First-principles data

YScO4 (Cm) | HSE06 | calculated smallest direct gap: 5.636 eV
Sc3InO6 (R-3) | HSE06 | calculated smallest direct gap: 5.841 eV
In3GaP3As (Pmm2) | B1WC | calculated smallest direct gap: 1.139 eV
K2BeGeCl6 (R3) | DD-r²SCANH | calculated smallest direct gap: 7.524 eV
In6NP4As (R3) | mBEEF (remark: doubtful: the gap is so narrow that the bands may be crossed or inverted) | calculated smallest direct gap: 0.143 eV
Ag2ZnSnS4 (I-42m), +1.5% biaxial strain in the (001) plane, other dimensions held | evGW@r²SCAN | calculated smallest direct gap: 1.385 eV
SrHOBr (P63mc) | HSE06 | calculated smallest direct gap: 5.709 eV
3R-CuAlO2 | r2SCAN | calculated smallest direct gap: 2.858 eV
CaLa2ZrO6 (R3) | SG4 | calculated smallest direct gap: 4.449 eV
BeZn4SeTe4 (Imm2), +0.5% biaxial strain in the (100) plane | r2SCAN | calculated smallest direct gap: 1.874 eV
CuGaSSe (I212121), on the lattice of CuInSSe | PBE0 | calculated smallest direct gap: 1.847 eV; vs experimental value: unstrained CuGaSSe (I-42d): optical gap = 1.92 eV (absorption)
Ba4PBiO (I4mm) | HSEsol | calculated smallest direct gap: 1.026 eV | hole mass (harmonic mean over directions): 0.287 m_e | shear modulus (Hill average): 19.72 GPa | Young's modulus (Hill average): 50.61 GPa | elastic constant C11: 65.17 GPa | elastic constant C12: 30.31 GPa
Cs2ZrCl6 (P-3m1), uniaxial strain ε = +1% along [1-100] | vdW-DF-cx | calculated smallest direct gap: 3.639 eV; vs experimental value: Cs2ZrCl6 (Fm-3m): optical gap = 4.77 eV (nanostructure, UV-visible absorption onset)
w-BN (P6_3mc), uniaxial strain ε = -3% along [11-20] | DD-r²SCANH | calculated smallest direct gap: 10.55 eV; vs experimental value: BN (hexagonal (layered), P63/mmc): smallest direct gap = 6.42 eV (film, 300 K, photocurrent excitation spectroscopy)
Ca3SnF2 (Cmcm), +0.8% biaxial strain in the (001) plane | HSE06 | calculated smallest direct gap: 1.527 eV
Mg3Pb4S7 (R-3m), uniaxial strain ε = +1.5% along [0001] | HSE06 | calculated smallest direct gap: 1.482 eV
ScAuO2 (R-3m) | GW (G0W0 from HSE06) | calculated smallest direct gap: 3.313 eV
Au2HPS4 (P1), +3% biaxial strain in the (001) plane, other dimensions held | SOGGA11-X | calculated smallest direct gap: 5.146 eV
PbSn4S5 (R-3m) | vdW-DF2 | calculated smallest direct gap: 0.231 eV
ScGa2N3 (Imm2) | mTASK | calculated smallest direct gap: 3.759 eV
Ga6Se5S (P3m1), at 3 gigapascals | evGW@r²SCAN | calculated smallest direct gap: 2.367 eV
CuHg2GaSe4 (I-4) | HSE06 | calculated smallest direct gap: 0.498 eV | hole mass (harmonic mean over directions): 0.144 m_e
Cu2InGaO4 (C2/m) | DD-r²SCANH | calculated smallest direct gap: 2.481 eV
CdTe, +1.6% axial strain along [110] at fixed cross-section | LDA (VWN) | calculated smallest direct gap: 0.323 eV; vs experimental value: unstrained CdTe (β, F-43m): band gap = 1.44 eV (300 K)
SnTi3S8 (C2/m) | HSE06+D3(BJ) | calculated smallest direct gap: 0.899 eV
Y2VSbO8 (I-4m2) | r²SCAN+D3(BJ)-ATM | calculated smallest direct gap: 3.886 eV
ordered In0.5Ga0.5P (P3m1), at 1 gigapascals | HSE06@PBE | calculated smallest direct gap: 1.472 eV; vs experimental value: In0.5Ga0.5P (alloy, F-43m) at ambient pressure: band gap = 1.9 eV (295 K)
SrCa2O3 (P-3m1), at 6 gigapascals | HSE06 | calculated smallest direct gap: 5.226 eV
Na2Al2OSe3 (C2) | HLE16 | calculated smallest direct gap: 3.809 eV
RbK3Zn2As2H2 (Pm), uniaxial strain ε = -3.6% along [001] | HSE06 | calculated smallest direct gap: 2.600 eV
CuHg2InSe4 (I-4), +1% equibiaxial strain in (001), other strain components zero | HISS | calculated smallest direct gap: 0.680 eV | energy relative to the unstrained cell: 2.087 meV/atom | mean in-plane stress, positive in tension: 1.233 GPa
Sc2SiGeO7 (Cm), -0.75% biaxial strain in the (001) plane | PBEsol | calculated smallest direct gap: 4.688 eV